Computed values

According to DFT-LDA, NbW2 (010) [Fmmm, #69] (11.4 Å thick layer) has a theoretical band gap of 0.00 eV.
At the r2SCAN+rVV10 level, a sheet of SnSb2Te4 [R-3m, #166] (N = 2 layers) shows a theoretical band gap of 0.47 eV.
According to PBE0@PBE, CsCl-type rubidium bromide (110) (17.3 Å thick layer) has a theoretical band gap of 5.63 eV. In experiments on bulk RbBr (rocksalt, Fm-3m), the band gap is 7.4 eV.
At the PBE0@PBE level, the (11-20) surface of InAlS3 [R3c] (6.3 Å film) shows a theoretical band gap of 2.95 eV.
At the HSE level, the (010) surface of TiGeO4 [Cmmm] (16.3 Å film) shows a theoretical band gap of 2.57 eV.
According to HSEsol, InN (indium mononitride) [F-43m, #216] has a theoretical band gap of 0.31 eV. Experiment gives it a band gap of 0.61 eV (zincblende, direct).
According to GGA-PBEsol, TaNb2Ru9 (0001) [P-3m1, #164] (13.3 Å thick layer) has a theoretical band gap of 0.00 eV.
According to HSE06@PBE, Al2InGa3P6 [Cm, #8] has a theoretical band gap of 2.22 eV.
According to GGA-PBE, the (101) surface of Bi2O2Se [I4/mmm] (7.5 Å film) has a theoretical band gap of 1.70 eV.
According to HSE06@PBE, wurtzite ZnO [P63mc] has a theoretical band gap of 2.58 eV. In the lab, ZnO (P63mc) shows a band gap of 3.37 eV (wurtzite).
According to HSE, a sheet of HfS2 (hafnium(IV) sulfide) [P63/mmc, #194] (N = 2 layers) has a theoretical band gap of 1.43 eV. As measured, bulk HfS2 (P-3m1) has a band gap of 2.02 eV (300 K, transmittance and thermoreflectance).
According to HSEsol, In2AlAs3 (100) [I-4m2, #119] (10.5 Å thick layer) has a theoretical band gap of 1.35 eV.
According to r²SCAN, InGa5P3As3 (10-10) [P31m, #157] (6.0 Å thick layer) has a theoretical band gap of 1.23 eV.
According to RPBE+D3, Ga2Al3P2As3 [Cm] has a theoretical band gap of 1.54 eV.
According to PBE+D3(BJ), MoSSe [Imm2] has a theoretical band gap of 0.72 eV. Experimentally, MoSSe (P3m1) has a band gap of 1.96 eV (film, 1 layer, 13 K, scanning tunnelling spectroscopy).
At the PBE0 level, xenotime yttrium(III) phosphate [I41/amd, #141] shows a theoretical band gap of 8.60 eV. Measurements on it find an optical gap of 8.55 eV (powder, 7 K, exciton peak in VUV luminescence excitation spectrum).
According to HSE06@PBE, B-ditantalum pentoxide [C2/c, #15] has a theoretical band gap of 5.01 eV. In experiments on Ta2O5 (phase not stated), the band gap is 4.0 eV (approximate).
According to GGA-PBE, KYC4 (010) [C2/m, #12] (7.7 Å thick layer) has a theoretical band gap of 2.67 eV.
According to GGA-PBEsol, Al3GaO6 [R-3, #148] has a theoretical band gap of 4.82 eV. As measured, Al3GaO6 (alloy, R-3c) has a band gap of 7.88 eV (film, XPS energy-loss onset).
According to PBE0, Cs6YSc2As3Se3 [P-62m] has a theoretical band gap of 0.90 eV.
At the PBE+D3(BJ) level, CdZn3O4 (11-20) [P3m1, #156] (8.2 Å thick layer) shows a theoretical band gap of 1.02 eV. Measurements on CdZn3O4 (alloy, P63mc) find a band gap of 2.46 eV (film, near-band-edge luminescence).
According to PBE+D3(BJ), Bi2Sb2Se3TeS2 [Cm] has a theoretical band gap of 0.29 eV.
According to r2SCAN+D3(BJ), SnGe2SiO8 [P-1, #2] has a theoretical band gap of 2.80 eV.
At the GGA-PBEsol level, V3Si4As2 [C222] shows a theoretical band gap of 0.00 eV.